First-principles data

compound; space group; system; theory; remark; result; experiment
aluminum arsenate (AlAsO4); I-4, #82; +1.6% (001) biaxial strain, out-of-plane dimension fixed; HSE06@PBE; -; calculated energy gap 6.30 eV; -
h-boron nitride; -; uniaxial strain ∥ [1-100]: +2%, transverse dimensions constant; GW (G₀W₀@PBE); -; calculated smallest valence-to-conduction band gap at the same k-point 4.981 eV; BN (hexagonal (layered), P63/mmc): smallest direct gap 6.42 eV (film, 300 K, photocurrent excitation spectroscopy)
rutile vanadium dioxide; P42/mnm, #136; -; DFT-PBEsol; -; "density of states within about 0.2 eV of the Fermi energy 0.504 states/eV per atom; spin polarization around the Fermi energy 82.94 %; maximum spin magnetic moment on a single atom 1.015 Bohr magnetons"; -
rock-salt potassium bromide; -; at 2 GPa; DFT-r2SCAN; -; "unit cell dimension a 6.397 Å; density ρ 3.020 g/cc; mean nearest-neighbor separation 3.198 Å; shortest Br–neighbor distance in the first coordination shell 3.198 Å; d_max from Br to its first coordination shell 3.198 Å; volume change -9.293 %"; "KBr (Fm-3m) at ambient pressure: a = 6.59 Å (298 K); KBr (rocksalt, Fm-3m) at ambient pressure: density 2.75 g/cm³"
ordered GaP0.25Sb0.75; P-4m2, #115; -; DFT-PBEsol; without LO-TO splitting; highest-frequency Γ mode without LO–TO splitting 309 1/cm; -
molybdenum disulphide (MoS2); -; atomically thin sheet, uniaxial strain ε_yy = +1.6%, y in-plane and ⊥ shortest lattice vector; DFT (LDA); -; VBM depth below vacuum 6.11 eV; -
SnSi7C8; R3m; +2.4% shear strain between [0001] and [1-100]; DFT-PBEsol; -; "reciprocal of the direction-averaged inverse hole effective mass 0.612 m0; strain-induced change in total energy 2.718 meV/atom; tangential stress 3.291 GPa"; -
PbFCl-type SrFBr; -; -; DFT-r2SCAN; -; electron effective mass 0.52 m0; -
barium potassium sulfide (BaK2S2); P-3m1, #164; -; DFT-PBE; -; electron effective mass 0.33 m0; -
titanium indium nitride (Ti3InN4); Pm-3m, #221; in the unit cell of Zr3InN4; SevenNet-l3i5 (machine-learned potential); -; compression modulus 111 GPa; -
ordered Ge0.125Sn0.875; P-43m, #215; -; DFT-PBEsol; -; mean atomic volume 33.1 Å^3/atom; -
ScLuO3; R-3c; -; DFT-PBEsol; -; "unit cell dimension a 5.595 Å; density ρ 6.889 g/cc; mean nearest-neighbor separation 2.008 Å"; -
ordered W0.5Mo0.5PCl; P-6m2, #187; -; DFT-PBEsol; doubtful: it includes the strain energy of another functional's geometry; ΔE_f -0.09 eV/atom; -
zinc-blende cadmium selenide; F-43m, #216; -; DFT-PBE; -; calculated smallest valence-to-conduction band gap at the same k-point 0.465 eV; band gap 1.7 eV (zincblende, 300 K)
tin platinum selenide (SnPtSe4); -; atomically thin sheet, under an in-plane biaxial strain of +1%; PET-OMAD-S (machine-learned potential); -; lowest optical-branch frequency at the BZ center (negative for an imaginary mode) 72.24 1/cm; -
ordered Sn0.5Ge0.5; P63mc, #186; -; AM05; -; mean atomic volume 28.9 Å^3/atom; -
yttrium aluminum oxide (YAl3O6); R3, #146; uniaxial strain ∥ [0001]: +2.4%, transverse dimensions constant; DFT-r2SCAN; doubtful; reciprocal of the direction-averaged inverse hole effective mass 2.187 m0; -
CaCu5; P6/mmm; -; LAK; -; calculated energy gap 0.00 eV; -
ordered ZnSe0.75Te0.25; P3m1, #156; -; SevenNet-l3i5 (machine-learned potential); -; ΔE_f -0.63 eV/atom; -
O5 Sb1 Ta1; Amm2, #38; -; PW91; doubtful: it includes the strain energy of another functional's geometry; ΔE_f -2.04 eV/atom; -
ordered Ga1.5Al0.5O3; Cm, #8; uniaxially strained by +1.5% along [001]; DFT-PBEsol; -; reciprocal of the direction-averaged inverse hole effective mass 3.422 m0; -
N1 Se1 Zr2; R-3m, #166; -; SevenNet-0 (machine-learned potential); -; compression modulus 155 GPa; -
Ge1 Ni1 Ru1 Si1; Pmn21, #31; -; SevenNet-l3i5 (machine-learned potential); -; lowest optical-branch frequency at the BZ center (negative for an imaginary mode) 110.5 1/cm; -
marcasite-type ruthenium diarsenide; Pnnm, #58; uniaxially strained by -0.75% along [010]; DFT-r2SCAN; -; electron effective mass 0.75 m0; -
HfCrNi2B2; P-62m; -; DFT-PBE; -; mean atomic volume 10.7 Å^3/atom; -
ordered PbSnI3.5Br0.5; -; atomically thin sheet, under an in-plane biaxial strain of +2%; DFT-HSE06; -; calculated energy gap 2.72 eV; -
Co4GeSn; P-6m2; -; optB86b-vdW; -; net magnetization 0.36 μ_B/atom; -
ordered Sn0.5Ge0.2Si0.3; R3m, #160; uniaxially strained by +1.5% along [0001]; DFT-PBE; -; mean atomic volume 29.0 Å^3/atom; -
Ti3Co3GeSi2; P-62m; at 3 GPa; DFT-PBEsol; -; mean atomic volume 12.6 Å^3/atom; -
C2 Si1 Ta1; P63mc, #186; -; DFT-PBEsol; -; "unit cell dimension a 3.205 Å; c lattice constant 10.98 Å; density ρ 7.926 g/cc; mean nearest-neighbor separation 1.958 Å; shortest Si–neighbor distance in the first coordination shell 1.918 Å; d_max from Si to its first coordination shell 1.956 Å"; -
potassium scandium hafnium oxide (KScHf2O6); Amm2, #38; -; DFT-r2SCAN; -; "unit cell dimension a 8.136 Å; unit-cell parameter b 5.659 Å; c lattice constant 5.918 Å; density ρ 6.546 g/cc; mean nearest-neighbor separation 2.085 Å"; -
Ge5 Si1; Imm2, #44; +1.5% (001) biaxial strain, out-of-plane dimension fixed; GFN1-xTB (tight binding); doubtful: the gap is so narrow that the bands may be inverted; electron effective mass 0.01 m0; -